TaPF (P3m1, no. 156), under uniaxial strain of +2% in the [1-100] direction by r2SCAN+rVV10 → density of states within about 0.2 eV of the Fermi level 0.636 states/eV per atom, mean Fermi velocity 3.816 10⁵ m/s
NiO (R-3m) by GGA-PBEsol → lattice constant a 2.923 Å, lattice constant c 7.090 Å, density 7.095 g/cm³, mean distance to the nearest neighbour 2.060 Å; vs experiment: a = 2.956, c = 7.228 Å (trigonally distorted rock salt, hexagonal setting, powder X-ray diffraction), density 6.79 g/cm³ (trigonal, 296 K, X-ray density)
InAlPSb (P3m1), +2.25% biaxial strain in the (11-20) plane by PET-OMAD-S (machine-learned potential) (remark: without LO-TO splitting) → highest zone-center phonon frequency 378 cm-1
Al<sub>3</sub>Co (P4/mmm, no. 123) by r²SCAN → lattice constant a 2.728 Å, lattice constant c 7.404 Å, density 4.215 g/cm³, mean distance to the nearest neighbour 2.520 Å
Ta<sub>3</sub>Ge (Pm-3m, no. 221) by GGA-PBEsol → volume 16.8 Å³/atom
AlGa<sub>2</sub>Sb<sub>2</sub>As (P3m1, no. 156) by PET-OMat-S (machine-learned potential) → bulk modulus 50 GPa
Ba2SrTi3O9 (Cmmm), at 5 GPa by GGA-PBEsol → lattice constant a 5.543 Å, lattice constant b 16.61 Å, lattice constant c 3.915 Å, density 5.988 g/cm³, mean distance to the nearest neighbour 2.113 Å, shortest distance from Ti to its first shell of neighbours 1.945 Å
In3GaSe3S (P3m1), at 4 GPa by r2SCAN+rVV10 → volume 24.9 Å³/atom
Pb<sub>2</sub>SSe (R-3m, no. 166) by SCAN → calculated band gap 0.48 eV; vs experiment: PbS0.5Se0.5 (alloy, Fm-3m): band gap 0.33 eV (300 K)
TiSc<sub>2</sub>S<sub>4</sub>Cl<sub>2</sub> (I4/mmm, no. 139) by DFT-LDA → volume 26.6 Å³/atom
WSnS<sub>2</sub>Se<sub>2</sub> (P3m1, no. 156) by PBE+D3(BJ) → formation energy -0.36 eV/atom
MoW<sub>3</sub>VC<sub>4</sub>N (Cm, no. 8), +2.25% uniaxial deformation along [100], cell otherwise fixed by r²SCAN → density of states within about 0.2 eV of the Fermi level 0.143 states/eV per atom, energy relative to the unstrained cell 13.24 meV/atom, uniaxial stress, positive in tension 18.42 GPa
Pd by GGA-PBEsol → elastic constant C44 79.54 GPa, Poisson's ratio (Hill average) 0.377, longitudinal speed of sound in a polycrystal 4.801 km/s, transverse speed of sound in a polycrystal 2.131 km/s, elastic Debye temperature 292.9 K; vs experiment: C44 71.7 GPa (single crystal, 300 K, adiabatic), Poisson's ratio 0.39 (fcc, 298 K, annealed), longitudinal speed of sound 4372 m/s (polycrystal, 293 K), transverse speed of sound 1900 m/s, or 1.9 km/s (fcc), Debye temperature 275 K (fcc, calorimetric, approximate)
Zn<sub>6</sub>SeS<sub>2</sub>Te<sub>3</sub> (P31m, no. 157), under biaxial strain of +0.8% in the (0001) plane by HSE06@PBE → calculated smallest direct gap 1.191 eV
TiZrPb<sub>2</sub>O<sub>6</sub> (P4mm, no. 99) by GGA-PBEsol → density 7.965 g/cm³, mean distance to the nearest neighbour 2.035 Å, lattice constant a 5.629 Å, lattice constant c 4.273 Å, shortest distance from Pb to another atom 2.515 Å
NbYO<sub>4</sub> (P-4m2, no. 115), pressure: 8 GPa by GGA-PBE → volume 11.1 Å³/atom; vs experiment: NbYO4 (C2/c) at ambient pressure: volume 12.36 Å³/atom (diffraction)
MoTi<sub>2</sub>HfN<sub>4</sub> (P3m1, no. 156), pressure: 6 GPa by GGA-PBE → volume 10.1 Å³/atom
Si<sub>2</sub>CGe (R3m, no. 160), under uniaxial strain of -0.5% in the [0001] direction by MACE-MPA-0 (machine-learned potential) → volume 14.9 Å³/atom
Hf<sub>5</sub>S<sub>8</sub>Se<sub>2</sub> (P-3m1, no. 164) by r2SCAN+rVV10 (remark: doubtful: it includes the strain energy of another functional's geometry) → formation energy -1.81 eV/atom
Ge3Si (R3m), +3.6% shear strain between [0001] and [11-20] by GFN1-xTB (tight binding) → energy relative to the unstrained cell 3.181 meV/atom, shear stress 1.194 GPa
SnHfSSe<sub>3</sub> (P3m1, no. 156) by DFT-LDA → shear modulus (Hill average) 27.73 GPa, Young's modulus (Hill average) 69.40 GPa, elastic constant C11 130.4 GPa, elastic constant C12 33.22 GPa, elastic constant C13 19.17 GPa, elastic constant C33 55.00 GPa
PbCdCs<sub>2</sub>Br<sub>6</sub> (Fm-3m, no. 225) by GGA-PBE → calculated band gap 1.76 eV
GeO<sub>2</sub> (P4<sub>1</sub>2<sub>1</sub>2, no. 92), pressure: 6 GPa by SevenNet-0 (machine-learned potential) (remark: doubtful: it relaxed to a cell whose proportions differ from the given one's by over 8%) → volume 12.7 Å³/atom; vs experiment: GeO2 (P42/mnm) at ambient pressure: volume 9.20 Å³/atom (diffraction)
SnO<sub>2</sub> (C2, no. 5) by HSE06@PBE → calculated smallest direct gap 4.078 eV; vs experiment: SnO2 (P42/mnm): band gap 3.5 eV (approximate)
Al<sub>2</sub>Zn<sub>3</sub>Ge<sub>3</sub>N<sub>8</sub> (Cmm2, no. 35), pressure: 7.5 GPa by GGA-PBEsol → lattice constant a 6.305 Å, lattice constant b 6.313 Å, lattice constant c 8.724 Å, density 5.548 g/cm³, mean distance to the nearest neighbour 1.836 Å, shortest distance from N to its first shell of neighbours 1.773 Å
CrNaO<sub>2</sub> (C2/m, no. 12), under biaxial strain of +1.5% in the (001) plane by GGA-PBEsol → lattice constant a 5.121 Å, lattice constant b 3.025 Å, lattice constant c 5.552 Å, density 4.353 g/cm³, mean distance to the nearest neighbour 2.094 Å, shortest distance from Na to its first shell of neighbours 2.341 Å
Zn<sub>2</sub>CdMg<sub>3</sub>O<sub>6</sub> (P3m1, no. 156), under biaxial strain of -1% in the (0001) plane by SevenNet-l3i5 (machine-learned potential) → energy relative to the unstrained cell 1.396 meV/atom, mean in-plane stress, positive in tension -1.740 GPa
Sn<sub>3</sub>PbO<sub>8</sub> (Cmmm, no. 65) by MACE-MPA-0 (machine-learned potential) → volume 13.1 Å³/atom
GaTi<sub>2</sub> (P6<sub>3</sub>/mmc, no. 194) by revPBE → density of states within about 0.2 eV of the Fermi level 1.220 states/eV per atom
PtMn<sub>3</sub>O (P-4m2, no. 115), +1.6% uniaxial deformation along [110], cell otherwise fixed by MACE-MPA-0 (machine-learned potential) (remark: doubtful) → energy relative to the unstrained cell 1.408 meV/atom, uniaxial stress, positive in tension 1.772 GPa
SnSiO<sub>4</sub> (I4<sub>1</sub>/amd, no. 141) by GGA-PBE → calculated band gap 1.99 eV
Cd<sub>6</sub>S<sub>3</sub>SeTe<sub>2</sub> (P3m1, no. 156), under uniaxial strain of -0.75% in the [11-20] direction by Stillinger-Weber (force field) → volume 28.0 Å³/atom